Calculated properties

Within GGA-PBEsol, Ca₂LiAl₃ (C2/m) is found to have a volume of 21.4 Å³/atom.
ordered In₀.₅Ga₀.₅S (R3m) was studied in PET-MAD-S 1.6+D3(BJ) (machine-learned potential), where its volume equals 23.7 Å³/atom.
LiCuHf2Se5 (Cmcm) was studied in GGA-PBE, where its volume equals 23.7 Å³/atom.
Fe₃NiB₄ (Pmn2₁) was studied in GGA-PBEsol, where its volume equals 7.7 Å³/atom.
CSi₅ (C2/m) was studied in GFN1-xTB (tight binding), where its volume equals 17.7 Å³/atom.
Within MACE-MPA-0+D3(BJ) (machine-learned potential), SnSeS (P1) is found to have a volume of 23.8 Å³/atom.
CoSnO₃ (R-3) was studied in GGA-PBE, where its volume equals 11.7 Å³/atom.
W₃GeSi₅ (Cm) was studied in PET-MAD-S 1.6 (machine-learned potential), where its volume equals 13.6 Å³/atom.
ZrSn₂S₆ (C2/m) was studied in MACE-MPA-0+D3(BJ) (machine-learned potential), where its volume equals 22.4 Å³/atom.
Within GGA-PBEsol, rock-salt ZnO (Fm-3m) is found to have a volume of 9.7 Å³/atom. In experiments on ZnO (P63mc), the volume is 11.90 Å³/atom (293 K, diffraction).
LiZrPt₆ (P4/mmm) was studied in GGA-PBE, where its volume equals 15.6 Å³/atom.
Within PET-OMAD-S (machine-learned potential), zinc-blende GaN (F-43m) is found to have a volume of 11.4 Å³/atom. Experimentally, GaN (P63mc) has a volume of 11.52 Å³/atom (diffraction).
Within LDA, BaCaTi₂O₆ (P4/mmm) is found to have a volume of 11.6 Å³/atom.
PtPdSn₈ (C222) was studied in PET-OMat-S (machine-learned potential), where its volume equals 24.9 Å³/atom.
Within LDA, Au₃CuBi₂In₂Sn (P3m1) is found to have a volume of 23.5 Å³/atom.
Within PET-OMAD-S (machine-learned potential), PtCu₂ (P2₁/m) is found to have a volume of 12.7 Å³/atom.
Within LDA, MgCdZn2SeS3 (Cm) is found to have a volume of 21.7 Å³/atom.
Fe3Al2Si3 (P-1) was studied in CHGNet 0.3.0 (machine-learned potential), where its volume equals 12.3 Å³/atom. In experiments on it, the volume is 12.54 Å³/atom (293 K, diffraction).
LuTaO₄ (C2/m) was studied in r²SCAN, where its volume equals 14.8 Å³/atom. Measurements on LuTaO4 (P2/c) find a volume of 11.92 Å³/atom (diffraction).
Within PET-MAD-S 1.6 (machine-learned potential), RbKAl₂F₈ (Cmmm) is found to have a volume of 13.4 Å³/atom.
Within GGA-PBE, ordered NiGe₀.₂₅Si₀.₇₅ (Pm) is found to have a volume of 12.6 Å³/atom.
Within r²SCAN, Ga₄Al₂P₃N₃ (C222) is found to have a volume of 15.1 Å³/atom.
rock-salt HfC (Fm-3m) was studied in GGA-PBE, where its volume equals 12.5 Å³/atom.
IrPtSi2 (Pmc21) was studied in PET-OMAD-S (machine-learned potential), where its volume equals 14.5 Å³/atom.